Computed values

formula	symmetry	system	theory	result	experiment
Ca$_2$PN$_3$	Cmce	-	r²SCAN	density 3.38 g/cm³; energy above competing phases -228 meV/atom; cohesive energy 4.98 eV/atom	-
MgAl$_2$SiSb$_4$	I$\bar{4}$	H interstitial	the study of a defect (r²SCAN+rVV10, against HSE06's band edges)	defect's formation energy in mid-gap, under the growth that favours it 1.63 eV	-
ordered In$_{0.5}$Al$_{0.5}$As	Pna2$_1$	-	r²SCAN	volume 25.4 Å³ per atom	-
AlN (aluminum nitride)	Pm$\bar{3}$n	-	G0W0@r²SCAN, before the exciton	calculated band gap by G0W0, before the exciton 4.74 eV	-
B3As2P	Imm2	-	HSE06+D3	calculated least direct gap 2.50 eV; calculated band gap with spin-orbit coupling 1.72 eV; density 4.72 g/cm³; energy above competing phases 6 meV/atom	-
LuWN3	C2/c	-	r²SCAN	static permittivity that screens a point charge 19.3	-
Li$_{12}$Fe$_{16}$SiO$_{32}$	P$\bar{4}$3m	-	r²SCAN+U	shear modulus 73 GPa; Young's modulus 184 GPa	-
BaSi$_4$O$_9$	Ama2	-	a learned potential, on a structure that the potential relaxed and DFT didn't	volume by a learned potential, on a structure that it relaxed and DFT didn't 14.83 Å³ per atom; formation energy by a learned potential, on a structure that it relaxed and DFT didn't -3.233 eV per atom; energy above rivals by a learned potential, on a structure that it relaxed and DFT didn't 36 meV per atom	-
ordered Na$_{0.5}$Li$_{0.5}$ZnGaSi$_3$S$_3$	C2/m	-	HSE06	calculated band gap 1.36 eV	-
PbSnO$_3$ (lead metastannate)	Imma	-	r²SCAN	shear modulus 73 GPa; Young's modulus 191 GPa	-
Gd3Lu4ScH8O8	P-4m2	-	HSE06	calculated least direct gap 4.42 eV; calculated band gap with spin-orbit coupling 4.20 eV	-
Nb2MoCN2	Amm2, orthorhombic	(001) face	r²SCAN	surface energy 2.58 J/m²	-
ordered Hf$_{0.5}$Zr$_{0.5}$O$_2$	Cmmm	-	r²SCAN	density 7.26 g/cm³; cohesive energy 7.62 eV/atom	-
Lu$_2$O$_2$S (lutetium oxysulfide)	P6$_3$/mmc	-	r²SCAN	shear modulus 72 GPa; Young's modulus 184 GPa	-
Ti$_{18}$O$_{17}$N$_{13}$	Amm2	-	r²SCAN	shear modulus 84 GPa; Young's modulus 221 GPa	-
Li$_2$IrO$_3$ (lithium iridate)	P2$_1$/m	-	r²SCAN	bulk modulus 134 GPa	Li2IrO3 (C2/m): bulk modulus 106 GPa (single crystal, synchrotron single-crystal XRD to 3.8 GPa)